Within vdW-DF2, SbF3 (Swarts reagent) (space group Ama2) is found to have a volume of 17.3 Å³/atom. When SbF3 (Ama2) is measured, the volume is 16.76 Å³/atom (diffraction). YAl2 (space group Fd-3m) was studied in r2SCAN+D4, where its volume equals 20.0 Å³/atom. Within optB86b-vdW, Ni3Sn4 (space group C2/m) is found to have a volume of 17.9 Å³/atom. In the lab, Ni3Sn4 (C2/m) shows a volume of 17.86 Å³/atom (diffraction). EuTiO3 (space group Pm-3m) was studied in revPBE+D3, where its volume equals 11.9 Å³/atom. Experimentally, it has a volume of 11.91 Å³/atom (diffraction). Cr2SiO4 (space group Fddd) was studied in r2SCAN+D3 (remark: D3 may have made this false), where its volume equals 10.7 Å³/atom. Measurements on Cr2SiO4 (Fddd) find a volume of 10.89 Å³/atom (diffraction). Within r2SCANh, zircon-type scandium(III) phosphate (space group I41/amd) is found to have a volume of 10.4 Å³/atom. As measured, it has a volume of 10.50 Å³/atom (diffraction). Li2WO3(TeO3) (space group P21/c) was studied in optB86b-vdW, where its volume equals 12.1 Å³/atom. In experiments on it, the volume is 12.21 Å³/atom (293 K, diffraction). Cs2SO4 (space group Pnma) was studied in PBE, where its volume equals 21.5 Å³/atom. Experiment gives it a volume of 20.00 Å³/atom (diffraction). K2Ce(PO4)2 (space group I41/amd) was studied in PBE, where its volume equals 16.5 Å³/atom. Experimentally, it has a volume of 15.86 Å³/atom (diffraction). Within r2SCAN+D4, Eu2W3O12 (europium(III) tungstate) (space group C2/c) is found to have a volume of 13.8 Å³/atom. Measurements on it find a volume of 13.89 Å³/atom (diffraction). Within LDA, NaV2O5 (space group Pmmn) is found to have a volume of 11.2 Å³/atom. Measurements on NaV2O5 (Pmmn) find a volume of 12.25 Å³/atom (295 K, diffraction). Within BLYP, ScOs2 (space group P63/mmc) is found to have a volume of 17.4 Å³/atom. Within r2SCAN+U, calcite-type nickelous carbonate is found to have a volume of 9.0 Å³/atom. In experiments on it, the volume is 8.98 Å³/atom (diffraction). Within r2SCAN0, Ru2TiSi (space group Fm-3m) is found to have a volume of 12.9 Å³/atom. Within r2SCANh, AlB2-type scandium diboride is found to have a volume of 10.0 Å³/atom. Measurements on it find a volume of 10.08 Å³/atom (diffraction). Within RPBE, Cs2ZnSn3Se8 (space group P212121) (remark: it relaxed far from the starting structure) is found to have a volume of 42.3 Å³/atom. Experimentally, it has a volume of 32.44 Å³/atom (293 K, diffraction). half-Heusler LiCdP (space group F-43m) was studied in vdW-DF-cx, where its volume equals 18.6 Å³/atom. Within vdW-DF2, GdCd4O(BO3)3 (space group Cm) is found to have a volume of 13.0 Å³/atom. As measured, it has a volume of 12.04 Å³/atom (293 K, diffraction). Within revPBE+D3, skutterudite cobalt triarsenide is found to have a volume of 16.8 Å³/atom. Experimentally, it has a volume of 17.20 Å³/atom (diffraction). double perovskite Ca2InNbO6 was studied in r2SCAN+D3, where its volume equals 12.4 Å³/atom. In experiments on Ca2InNbO6 (P21/c), the volume is 12.52 Å³/atom (diffraction). Within RPBE, columbite cobalt(II) niobate is found to have a volume of 11.9 Å³/atom. In the lab, CoNb2O6 (Pbcn) shows a volume of 11.32 Å³/atom (diffraction). Within optB86b-vdW, ceria (ceric oxide) is found to have a volume of 13.4 Å³/atom. Measurements on it find a volume of 13.19 Å³/atom (295 K, diffraction). cubic perovskite barium metatitanate was studied in revPBE, where its volume equals 13.2 Å³/atom. In experiments on it, the volume is 12.86 Å³/atom (diffraction). Within r2SCAN-L, CoSn-type RhPb is found to have a volume of 21.5 Å³/atom. In the lab, it shows a volume of 20.61 Å³/atom (diffraction).